Computed values

At the r²SCAN+rVV10 level, orthorhombic YAlSe3 (#36) shows a volume of 27.4 Å³ per atom.

At the DFT-r2SCAN level, orthorhombic CuMgVO4 (#63) shows a volume of 11.0 Å³ per atom.

According to r²SCAN+rVV10, a substitutionally disordered alloy of SnSb0.767Te0.233 (#225) (remark: The cell didn't keep the structure that is given, since the atoms of one kind of site moved 0.16 Å together and it was strained by 5%, so its values are those of a distorted form) has a volume of 29.9 Å³ per atom.

At the DFT-r2SCAN level, orthorhombic InVO4 shows a volume of 13.6 Å³ per atom. In experiments on it, the volume is 13.53 Å³/atom (diffraction).

At the DFT-r2SCAN level, monoclinic CuP2 (#14) shows a volume of 16.0 Å³ per atom. When CuP2 (P21/c) is measured, the volume is 16.14 Å³/atom (diffraction).

According to r²SCAN+rVV10, monoclinic MnTaTe4 (#12) has a volume of 27.8 Å³ per atom.

At the DFT-r2SCAN level, ZrMn4Al8 (I4/mmm) shows a volume of 14.9 Å³ per atom.

According to DFT-r2SCAN, CsCl-type YbTl has a volume of 27.4 Å³ per atom. Experiment gives it a volume of 28.00 Å³/atom (diffraction).

According to r²SCAN+rVV10, trigonal InSiTe3 (#162) has a volume of 31.3 Å³ per atom.

According to r²SCAN+rVV10, rhombohedral Ge3Te4 (#166) has a volume of 27.2 Å³ per atom.

According to r²SCAN+U, monoclinic La2CoPtO6 (#14) has a volume of 12.6 Å³ per atom.

According to DFT-r2SCAN, tetragonal Bi2O2Te (#139) has a volume of 20.4 Å³ per atom.

At the r²SCAN+rVV10 level, a substitutionally disordered alloy of GeSe0.896S0.104 (#62) shows a volume of 23.4 Å³ per atom.

According to DFT-r2SCAN, monoclinic Ca3YTi4O12 (#6) has a volume of 11.2 Å³ per atom.

At the r²SCAN+rVV10 level, SiTe2 (P21/c) shows a volume of 33.9 Å³ per atom.

According to DFT-r2SCAN, hexagonal Ni2Ta9S6 (#189) has a volume of 17.8 Å³ per atom.

At the DFT-r2SCAN level, a substitutionally disordered alloy of SrGdYO4 (#62) shows a volume of 14.9 Å³ per atom.

According to r²SCAN+U, a substitutionally disordered alloy of NiMo0.375W0.625O4 (#13) has a volume of 10.7 Å³ per atom.

At the DFT-r2SCAN level, a substitutionally disordered alloy of Zr6Fe0.25Pt0.75Sb2 (#189) shows a volume of 21.8 Å³ per atom.

According to DFT-r2SCAN, Sr2GeO4 (Pna21) has a volume of 14.9 Å³ per atom.

At the DFT-r2SCAN level, a substitutionally disordered alloy of Mo0.25V0.75 (#229) shows a volume of 13.8 Å³ per atom.

According to r²SCAN+rVV10, orthorhombic BaMnSi (#63) has a volume of 30.0 Å³ per atom.

At the r²SCAN+rVV10 level, triclinic C20H28N8Na2NiO6 (#2) shows a volume of 9.7 Å³ per atom.

At the DFT-r2SCAN level, ZnCr3(SO4)6 (R3) shows a volume of 12.4 Å³ per atom.

At the DFT-r2SCAN level, monoclinic BaSF (#12) shows a volume of 22.8 Å³ per atom. As measured, BaSF (C2/m) has a volume of 22.68 Å³/atom (293 K, diffraction).

According to DFT-r2SCAN, a substitutionally disordered alloy of Zr0.5Hf0.5C (#225) has a volume of 12.8 Å³ per atom.

At the DFT-r2SCAN level, hexagonal GeNb3O6 (#193) shows a volume of 13.3 Å³ per atom.

At the DFT-r2SCAN level, a substitutionally disordered alloy of Mn0.25Nb0.75Rh (#123) shows a volume of 15.3 Å³ per atom.

According to r²SCAN+rVV10, RbTl2PaCl8 (P2/m) has a volume of 33.1 Å³ per atom.

According to r²SCAN+rVV10, monoclinic ScTeSe4 (#12) has a volume of 25.8 Å³ per atom.

According to DFT-r2SCAN, a substitutionally disordered alloy of Co0.25Mn0.75Sn2 (#140) has a volume of 20.4 Å³ per atom.

According to DFT-r2SCAN, a substitutionally disordered alloy of Nb0.033Si0.967C (#216) has a volume of 10.5 Å³ per atom.